DFT results

At the SevenNet-0 (machine-learned potential) level, tetragonal intermetallic BaPt2Zn2 (space group I4/mmm, #139) shows a formation energy of -0.68 eV per atom.

At the r2SCAN level, tetragonal AgIn2BiS2 (silver indium bismuth sulfide) (space group I-4m2, #119) shows a calculated density of 5.863 g cm⁻³, a mean nearest-neighbor separation of 2.616 Å, an a-axis lattice constant of 4.380 Å, a c of 18.03 Å and a ⟨d_NN⟩ (Bi site, 4-fold coordination) of 2.844 Å.

According to SCAN, Ta2W (space group I4/mmm) has a N(E) within ~0.2 eV of E_F of 0.938 states/eV per atom and a mean Fermi velocity ⟨v_F⟩ of 5.183 10⁵ m/s.

At the PBEsol level, monoclinic SSe3Si2 (space group C2, #5) shows a volume of 24.5 A^3/atom.

At the MS1 level, tetragonal intermetallic FePtNi (space group I4mm, #107) ((110)-plane biaxial strain: +0.8%) shows a total magnetic moment per atom of 1.35 μ_B/atom.

According to PBEsol, tetragonal BaAu2B2 (barium gold boride) (space group I4/mmm, #139) has a formation energy of 0.24 eV per atom.

According to PBEsol, rhombohedral InAu2Sb (indium gold antimonide) (space group R-3m, #166) has a B_0 of 86 GPa.

At the SevenNet-0 (machine-learned potential) level, Pd9InSb2 (space group P-3m1) (+2.25% shear strain between [0001] and [1-100]) (remark: without LO-TO splitting) shows a maximum zone-center phonon frequency (no LO-TO splitting) of 169 cm⁻¹.

According to HSE06, orthorhombic Na2PtSe2 (sodium platinum selenide) (space group Cmc21, #36) (uniaxial [010] strain of -1.2%) has a softest optical mode frequency at q = 0 (negative if unstable) of 18.83 cm⁻¹.

At the r2SCAN level, orthorhombic Ga2O6SbSc (space group Pcc2, #27) shows a highest zone-center phonon frequency of the computed cell of 738.6 cm⁻¹.

At the r2SCAN level, alpha-quartz O2Si (space group P3221, #154) (uniaxial [0001] strain of +1%) shows an a-axis lattice constant of 4.915 Å, a c of 5.471 Å, a calculated density of 2.615 g cm⁻³, a mean nearest-neighbor separation of 1.613 Å, a minimum first-shell distance around Si of 1.613 Å and a largest Si–ligand distance in the first coordination shell of 1.617 Å. In the lab, unstrained O2Si (quartz, P3121) shows a = 4.913, c = 5.405 Å (298 K). In the lab, unstrained O2Si (β-quartz (low-temperature form, trigonal), P3121) shows a density of 2.65 g/cm³ (293 K).

At the r2SCAN level, Sr2Fe3O5 (space group Cmmm) shows a N(E) within ~0.2 eV of E_F of 0.206 states/eV per atom, a spin polarization near the Fermi level of -63.23 % and a maximum local spin moment of 3.405 μ_B.

According to r2SCAN+rVV10, trigonal Bi2Ge2S5 (space group P-3m1, #164) has an a-axis lattice constant of 3.924 Å, a c of 15.66 Å, a calculated density of 5.752 g cm⁻³ and a mean nearest-neighbor separation of 2.712 Å.

At the r2SCAN level, stannite CuGaSe4Zn2 shows a softest optical mode frequency at q = 0 (negative if unstable) of 68.24 cm⁻¹, a direction-averaged lattice contribution to the thermal conductivity at room temperature of 9.406 W/(m·K), an in-plane (⊥ c) lattice thermal conductivity at room temperature of 9.162 W/(m·K), a c-axis component of the lattice thermal conductivity tensor at room temperature of 9.893 W/(m·K) and an isotopically pure lattice thermal conductivity κ_pure at room temperature, averaged over x, y and z of 9.585 W/(m·K).

According to PBEsol, hexagonal AuCuIn2O4 (gold copper indium oxide) (space group P-6m2, #187) has a formation energy of -1.11 eV per atom.

According to PBEsol, cubic intermetallic MgTiRhIn (space group F-43m, #216) (remark: doubtful) has a static ε_r of 42.9.

According to B3PW91, rhombohedral Lu2Se3 (lutetium selenide) (space group R-3c, #167) has a volume of 27.5 A^3/atom.

At the r2SCAN level, rhombohedral KTaF6 (potassium tantalum fluoride) (space group R-3m, #166) (lattice fixed to that of TlTaF6) shows a relative permittivity ε_r (electronic contribution, averaged over directions) of 1.992, an orientationally averaged refractive index in the long-wavelength limit of 1.411 and an optical anisotropy Δn (n_e − n_o) of 0.013.

At the PET-MAD-S 1.6 (machine-learned potential) level, monoclinic intermetallic Zr8AgAuIn2 (space group C2/m, #12) (remark: without LO-TO splitting) shows a maximum zone-center phonon frequency (no LO-TO splitting) of 202 cm⁻¹.

According to PBEsol, trigonal Li3S3Sc2Te3Y (space group P31m, #157) ((10-10)-plane biaxial strain: -1.6%) (remark: without LO-TO splitting) has a maximum zone-center phonon frequency (no LO-TO splitting) of 414 cm⁻¹.

At the MS-B86bl level, MgZr2Rh (space group P4mm) (+0.5% uniaxial strain along [110]) shows a volume of 19.8 A^3/atom.

At the PBEsol level, GaNbO4 (space group C2/m) (-0.75% biaxial strain in the (001) plane) shows a static ε_r of 15.1.

According to GFN1-xTB (tight binding), In3Ga2AlP6 (space group P-4m2) has a B_0 of 72 GPa.

At the r2SCAN level, cubic La3GaO (lanthanum gallium oxide) (space group Pm-3m, #221) shows a calculated density of 6.640 g cm⁻³, a mean nearest-neighbor separation of 2.712 Å, an a-axis lattice constant of 5.009 Å and a ⟨d_NN⟩ (Ga site, 12-fold coordination) of 3.542 Å.

At the HSE06 level, trigonal KSrRhF6 (potassium strontium rhodium fluoride) (space group P312, #149) shows a computed band gap of 4.51 eV.

At the r2SCAN+D3(BJ) level, trigonal BaZnO2 (barium zinc oxide) (space group P3121, #152) shows a volume of 16.6 A^3/atom. Measurements on it find a volume of 17.00 Å³/atom (diffraction).

According to AM05, tetragonal intermetallic Zr2AgCd (space group P4/mmm, #123) has a softest optical mode frequency at q = 0 (negative if unstable) of 99.57 cm⁻¹.

At the LAK level, Mg6IrRh2 (space group P-3m1) shows a volume of 16.8 A^3/atom.

At the PBEsol level, monoclinic Sr5CaO6 (strontium calcium oxide) (space group C2/m, #12) shows a harmonic average of the effective mass of holes over crystal directions of 0.822 m_0, a G_VRH of 61.53 GPa, a Hill-averaged Young's modulus of 152.2 GPa, a VRH Poisson's ratio of 0.237 and an aggregate compressional wave velocity V_P of 6.041 km s⁻¹.

At the r2SCAN+rVV10 level, ZrVSe3Te (space group P3m1) shows a N(E) within ~0.2 eV of E_F of 0.371 states/eV per atom, a spin polarization near the Fermi level of 74.26 % and a maximum local spin moment of 1.526 μ_B.

At the PET-OMat-S (machine-learned potential) level, HgMg3S2Te2 (space group Cm) shows a formation energy of -0.88 eV per atom.

At the HSE06 level, rhombohedral intermetallic W2NiAl3 (space group R-3m, #166) (uniaxial [0001] strain of -1.5%) (remark: without LO-TO splitting) shows a maximum zone-center phonon frequency (no LO-TO splitting) of 596 cm⁻¹.